Calculated properties

At the HSE12s level, NbMoRh₂Al₄ in P4̄m2 shows a V/N of 14.8 Å3/atom.

According to PET-OMat-S (machine-learned potential), GeO2 in Ama2 has a V/N of 17.0 Å3/atom. Measurements on GeO2 (P42/mnm) find a volume of 9.20 Å³/atom (diffraction).